{"formula": "tetragonal SnPt2HfCa", "sg": "I-4m2, #119", "xc": "PBEsol", "remark": "without LO-TO splitting", "highest Γ-point phonon frequency [1/cm]": 189}
{"formula": "rhombohedral CdLiSeI", "sg": "R3m, #160", "xc": "GW (G₀W₀@PBE)", "theoretical energy band gap [eV]": 2.46}
{"formula": "chalcopyrite AgFeSe2", "sg": "I-42d", "xc": "r²SCAN", "E_f [eV/atom]": -0.32}
{"formula": "rhombohedral Sn2Pb3S4Se", "sg": "R3m, #160", "xc": "r²SCAN", "remark": "without LO-TO splitting", "highest Γ-point phonon frequency [1/cm]": 234}
{"formula": "tetragonal SnHfO4", "sg": "I-4m2, #119", "xc": "PBEsol", "min. optical phonon freq. at Γ (imag. as negative) [1/cm]": 125.6, "Tr(κL)/3 at 300 K [W/mK]": 18.53, "lattice thermal conductivity κ⊥ (normal to c) at 300 K [W/mK]": 22.57, "isotopically pure lattice thermal conductivity κ_pure at 300 K, averaged over x, y and z [W/mK]": 18.75}
{"formula": "WC-type NbN", "sg": "P-6m2", "case": "+4.5% shear strain between [11-20] and [1-100]", "xc": "r²SCAN", "remark": "doubtful", "direction-averaged Drude plasma frequency [eV]": 1.613, "measured": "NbN (Fm-3m): plasma energy 7.17 eV (film, 295 K, Drude-Lorentz fit to published optical spectra)"}
{"formula": "B2 NiAl", "sg": "Pm-3m", "xc": "HSE06", "N(E) within ~0.2 eV of EF [states/eV per atom]": 0.278, "⟨vF⟩ [10⁵ m/s]": 10.98}
{"formula": "tetragonal Nb2ZrN", "sg": "P4/nmm, #129", "xc": "HSE06", "remark": "without LO-TO splitting", "highest Γ-point phonon frequency [1/cm]": 556}
{"formula": "cubic Au3Ir", "sg": "Pm-3m, #221", "case": "lattice parameters set to IrPd3 values", "xc": "MS2", "theoretical energy band gap [eV]": 0.00}
{"formula": "trigonal BaSbAs", "sg": "P3m1, #156", "xc": "r²SCAN+D3(BJ)", "N(E) within ~0.2 eV of EF [states/eV per atom]": 0.190}
{"formula": "orthorhombic ordered GaP0.2As0.4Sb0.4", "sg": "Imm2, #44", "xc": "HSE06", "volume [A^3/atom]": 24.7}
{"formula": "orthorhombic CuLuSe2", "sg": "Pnma, #62", "xc": "PBEsol", "volume [A^3/atom]": 21.5}
{"formula": "tetragonal Mo5Lu", "sg": "P4/mmm, #123", "case": "ε_[100] = -0.5%, uniaxial", "xc": "r²SCAN", "remark": "without LO-TO splitting", "highest Γ-point phonon frequency [1/cm]": 265}
{"formula": "tetragonal Nb2ZrYGe2", "sg": "P4mm, #99", "xc": "HSE06", "N(E) within ~0.2 eV of EF [states/eV per atom]": 0.542}
{"formula": "trigonal ordered Ga0.5In0.5AlO3", "sg": "P-3m1, #164", "xc": "HSE06+BSE", "n(589 nm) with excitonic effects": 1.954}
{"formula": "tetragonal MgLi2GeTe4", "sg": "I-4, #82", "case": "biaxially strained by -1% in the (001) plane", "xc": "r²SCAN", "remark": "without LO-TO splitting", "highest Γ-point phonon frequency [1/cm]": 330}